Calculated properties

Calculations on TiW2 (P-3m1) with MS1 yield a volume of 15.8 Å³ per atom.
With DFT-PBEsol, we obtain for Ga3Al2AsSb4 (Imm2) (+0.75% uniaxial deformation along [010]) a volume of 27.6 Å³ per atom.
With DFT-HSE06, we obtain for ScPdP (P-62m) a volume of 15.8 Å³ per atom.
Calculations on In5AsSb4 (Imm2) with DFT-r2SCAN yield a volume of 33.8 Å³ per atom.
Calculations on Ir3Ge (I4/mcm) with MS1 yield a volume of 13.9 Å³ per atom.
Calculations on HfZr4 (I4/m) with r2SCAN+SOC yield a volume of 23.1 Å³ per atom.
With DFT-r2SCAN, we obtain for CsNO2 (Imm2) a volume of 25.5 Å³ per atom.
Calculations on PbSnSeTe (P2/m) with GAM yield a volume of 34.5 Å³ per atom.
Calculations on GaAl5P6 (P-4m2) (under 3 GPa pressure) with GFN1-xTB (tight binding) yield a volume of 20.8 Å³ per atom.
With PET-OMat-S (machine-learned potential), we obtain for Cu3VS2Te2 (Cmm2) a volume of 22.7 Å³ per atom.
Calculations on TiGe3C4 (P3m1) with GFN1-xTB (tight binding) yield a volume of 12.2 Å³ per atom.
With SCAN+rVV10, we obtain for LuCoC2 (Amm2) a volume of 11.1 Å³ per atom.
Calculations on SrMgAu2Ga2 (P-3m1) with optPBE-vdW yield a volume of 22.1 Å³ per atom.
With DFT-r2SCAN, we obtain for NaLi2TaO4 (C2/m) a volume of 10.7 Å³ per atom.
With DFT-r2SCAN, we obtain for PtSi3C3Sn (Pm) a volume of 13.7 Å³ per atom.
Calculations on Bi4SeTe5 (R-3m) (+1.6% uniaxial strain along [1-100]) with r2SCAN+rVV10 yield a volume of 34.1 Å³ per atom.
With SevenNet-0 (machine-learned potential), we obtain for MnV2 (I4_1/amd) a volume of 13.2 Å³ per atom.
With DFT-PBEsol, we obtain for CuInO2 (Pna2_1) a volume of 14.0 Å³ per atom. Experimentally, CuInO2 (R-3m) has a volume of 13.60 Å³/atom (diffraction).
Calculations on LuInSe2 (R3m) with DFT-HSE06 yield a volume of 27.9 Å³ per atom.
With DFT (LDA), we obtain for MgCd3S2Te2 (Amm2) a volume of 28.4 Å³ per atom.
With DFT (LDA), we obtain for Cu4SnPbTe6 (Cm) a volume of 28.0 Å³ per atom.
Calculations on Ta4ON (I-4m2) with DFT-r2SCAN yield a volume of 13.2 Å³ per atom.
With DFT-r2SCAN, we obtain for Ba2AuInO4 (P4/mmm) a volume of 18.5 Å³ per atom.
With PET-MAD-S 1.6 (machine-learned potential), we obtain for CaRhZn2 (R3m) a volume of 20.2 Å³ per atom.
Calculations on CaHfIr2Al (I-4m2) with DFT-HSE06 yield a volume of 20.0 Å³ per atom.
Calculations on HfPtPdCu (I-4m2) with AM05 yield a volume of 15.0 Å³ per atom.
Calculations on Sr4ZnIn (P4/mmm) (+2.4% uniaxial deformation along [001]) with DFT (LDA) yield a volume of 33.7 Å³ per atom.
Calculations on SrZn2F6 (P-31m) (+2% uniaxial deformation along [1-100]) with PET-MAD-S 1.6 (machine-learned potential) yield a volume of 14.2 Å³ per atom.
With DFT (LDA), we obtain for S (Cmcm) (under 6 GPa pressure) a volume of 18.0 Å³ per atom. In the lab, S (Fddd) at ambient pressure shows a volume of 25.76 Å³/atom (298 K, diffraction).
With PET-MAD-S 1.6+D3(BJ) (machine-learned potential), we obtain for Mg3V2O8 (Cmce) (-1% biaxial strain in the (001) plane) a volume of 10.7 Å³ per atom.
With rigid-ion Morse (force field), we obtain for Ca2CoO3 (P-3m1) a volume of 12.3 Å³ per atom. Measurements on Ca2CoO3 (Cm) find a volume of 19.71 Å³/atom (diffraction).
Calculations on Be2Al2Si2P5N (P1) with PET-OMat-S+D3(BJ) (machine-learned potential) yield a volume of 15.6 Å³ per atom.